We ran DFT-HSE06 on SrZnGa (No. 44) (remark: doubtful: it includes the strain energy of another functional's geometry) and found that its ΔE_f is -0.4 eV/atom.
We ran DFT-r2SCAN on Zn substituting for Al (8-fold site) in TiCo₂Al₃ (No. 123) (1 out of 12) and found that its unit-cell parameter a is 2.819 Å, its c-axis lattice parameter is 9.681 Å, its average distance from the dopant site to its 8 nearest neighbors is 2.463 Å and its volumetric strain based on volume per atom is 0.036 %.
We ran DFT-r2SCAN on a neutral Zn vacancy (6-fold site) in Zn₁₃Al₂ (No. 166) (calculated in a cell of 30 atoms) and found that its electronic density of states near the Fermi level (within about 0.4 eV) is 0.334 states/eV per atom.
We ran DFT-PBEsol on ZrAuIn (P63/mmc) and found that its electronic density of states near the Fermi level (within about 0.4 eV) is 0.420 states/eV per atom.
When a neutral Ba vacancy (8-fold site) in Ba₃Zr₂O₆ (No. 139) (calculated in a cell of 33 atoms) is calculated with DFT-r2SCAN, the mean radial displacement of the defect's first coordination shell (positive outward) is 0.084 Å and the max. displacement of host atoms is 0.085 Å.
As measured, SiO2 (P3221) has a C44 of 57.9 GPa (α-quartz, 298 K, constant electric field), a longitudinal speed of sound of 6.05 km/s (α-quartz, 298 K), a transverse speed of sound of 4.05 km/s (Voigt-Reuss-Hill average of measured elastic constants) and a Debye temperature of 572 K (α, calorimetric, from low-temperature specific heat). When quartz (SiO₂) (No. 154) is calculated with DFT-PBEsol, the C44 is 52.42 GPa, the polycrystalline longitudinal sound velocity is 5.646 km/s, the polycrystalline shear wave velocity is 3.914 km/s and the Debye temperature from elastic wave velocities is 540.3 K.
We ran DFT-r2SCAN on a neutral In vacancy (site 2 of 3) in In₆P₂As₃Sb (No. 115) (calculated in a cell of 24 atoms) and found that its mean radial displacement of the defect's first coordination shell (positive outward) is -0.499 Å and its max. displacement of host atoms is 1.092 Å.
We ran r2SCAN+SOC on MgZrPdCu (F-43m) and found that its electronic density of states near the Fermi level (within about 0.4 eV) is 0.630 states/eV per atom.
We ran DFT-r2SCAN on the NiCuAl(010) surface (No. 63) (thickness t = 11.7 Å) and found that its surface energy σ is 2.1 J/m^2.
We ran DFT-PBEsol on the YF₃(0001) surface (No. 165) (thickness t = 10.4 Å) and found that its ionisation energy is 8.8 eV.
When the ZrIrAs(100) surface (No. 44) (thickness t = 4.1 Å) is calculated with mBEEF, the WF is 4.5 eV.
When the WMo₂O₆(001) surface (No. 136) (thickness t = 16.2 Å) is calculated with DFT-PBEsol, the electronic density of states near the Fermi level (within about 0.2 eV) is 0.204 states/eV per atom.
When CdZn₃Se₄ (No. 121) is calculated with Stillinger-Weber (force field), the Hill shear modulus is 29.51 GPa, the E_Hill is 76.72 GPa, the C11 is 97.83 GPa, the C12 is 50.00 GPa, the C13 is 46.51 GPa and the C33 is 93.72 GPa.
When Sr₂V₂O₇ (No. 12) is calculated with DFT-PBEsol, the lowest optical-branch frequency at the BZ center (negative for an imaginary mode) is 64.85 1/cm.
When a neutral As vacancy (site 2 of 5) in In₄Al₂PAs₅ (No. 156) (calculated in a cell of 36 atoms) is calculated with SCAN0 (remark: doubtful: the step to a band edge, which was taken from another method's bands, may not hold here), the calculated E_gap (HOMO-LUMO) is 0.000 eV.
We ran DFT-r2SCAN on Ti₄PdPt₃ (No. 42) and found that its average volume per atom is 15 Å3/atom.
We ran PET-OMat-S+D3(BJ) (machine-learned potential) on a neutral Al vacancy in Al₂SSe₂ (No. 109) (vs. pure elements, 30 atoms/cell) and found that its energy of formation is 3.4 eV.
When the Bi₂AsS₂(010) surface (No. 12) (thickness t = 8.1 Å) is calculated with DFT-PBEsol (remark: doubtful: the gap is so narrow that the bands may be crossed or inverted), the calculated direct gap E_g,dir is 0.162 eV.
We ran rev-vdW-DF2 on Bi substituting for Ge in LaRh₆Ge₃As (No. 187) (1 out of 9) and found that its electronic density of states near the Fermi level (within about 0.4 eV) is 0.427 states/eV per atom.
We ran DFT-PBEsol on Ag₂CuPS₄ (No. 39) and found that its ΔE_f is -0.2 eV/atom.
When the CaPt₂Ga₂(100) surface (No. 139) (thickness t = 8.2 Å) is calculated with MS-B86bl, the WF is 3.7 eV.
We ran DFT-PBEsol on the RbAgInCl₆(100) surface (No. 5) (thickness t = 13.8 Å) and found that its conduction band minimum below the vacuum level is 6.2 eV.
We ran DFT (LDA) on Sc₅In₂GaN₈ (No. 8) and found that its calculated maximum gap around the Fermi energy is 1.139 eV and its calculated E_gap (HOMO-LUMO) is 1.139 eV.
When the K₂NiCl₄(100) surface (No. 139) (thickness t = 11.8 Å) is calculated with DFT-r2SCAN, the largest local magnetic moment (spin contribution) is 1.675 μB.